First-principles data

MgNbPt$_2$ (Cmmm) / HSE06 / mean atomic volume: 16 Å^3/atom
Cu$_2$ZnSiS$_4$ (Pmn2$_1$) / r²SCAN / mean atomic volume: 18 Å^3/atom [lab value: volume = 18.26 Å³/atom (296 K, diffraction)]
In$_3$AlPAs$_3$ (R3m), -1.5% [1-100] uniaxial strain / MACE-MPA-0 (machine-learned potential) / mean atomic volume: 27 Å^3/atom
gamma′-Ni$_3$Al (Pm-3m), +2% [001] uniaxial strain / PET-OMat-S (machine-learned potential) / mean atomic volume: 11 Å^3/atom
InAl$_2$PAs$_2$ (P3m1) / LDA / mean atomic volume: 23 Å^3/atom
BeCu$_2$SiS$_4$ (I-42m) / r²SCAN / mean atomic volume: 17 Å^3/atom
Hg$_2$Zn$_3$S$_3$Se$_2$ (R3m) / PET-MAD-S 1.6 (machine-learned potential) / mean atomic volume: 23 Å^3/atom
TaRuCoZn (F-43m) / r²SCAN+rVV10 / mean atomic volume: 13 Å^3/atom
Ag$_3$CuAl$_2$ (P3m1) / PBEsol / mean atomic volume: 16 Å^3/atom
CsClF$_6$ (R-3) / HSE06 / mean atomic volume: 18 Å^3/atom
4H-SnS$_2$ (P6$_3$mc) / r²SCAN+D3(BJ)+SOC / mean atomic volume: 23 Å^3/atom
L10 VRh / r²SCAN+rVV10 / mean atomic volume: 13 Å^3/atom [lab value: volume = 13.58 Å³/atom (diffraction)]
Mg3CdS4 (Cmmm) / r²SCAN / mean atomic volume: 18 Å^3/atom
Ta5Pt (Cmmm) / r²SCAN / mean atomic volume: 17 Å^3/atom
Pb$_4$Cd$_2$Se$_5$Te (P-3m1) / r²SCAN / mean atomic volume: 28 Å^3/atom
chalcopyrite CuGaS$_2$ / PBEsol / mean atomic volume: 18 Å^3/atom [lab value: volume = 18.72 Å³/atom (diffraction)]
BaSrSn$_2$Se$_6$ (Amm2) / PBEsol+D3(BJ) / mean atomic volume: 25 Å^3/atom
LiNbRhGa (F-43m) / r²SCAN / mean atomic volume: 14 Å^3/atom
NaLi$_2$Zr$_3$Rh$_3$Sn$_3$ (Imm2), P = 12 GPa / HISS / mean atomic volume: 16 Å^3/atom
ZnBi$_2$Te (R3m) / SevenNet-0+D3(BJ) (machine-learned potential) / mean atomic volume: 34 Å^3/atom
Ta$_3$Au (Cmmm) / HSE06 / mean atomic volume: 18 Å^3/atom [lab value: Ta3Au (Pm-3n): volume = 17.78 Å³/atom (diffraction)]
L21 Co$_2$MnSb, P = 6 GPa / SCAN+rVV10 / mean atomic volume: 13 Å^3/atom
lonsdaleite Si, -2% isotropic strain within the (11-20) plane / LDA / mean atomic volume: 19 Å^3/atom [lab value: unstrained Si (Fd-3m): volume = 20.02 Å³/atom (298 K, diffraction)]
Cs$_4$AuCuAs$_2$ (C2/m), -0.75% [100] uniaxial strain / PET-MAD-S 1.6 (machine-learned potential) / mean atomic volume: 36 Å^3/atom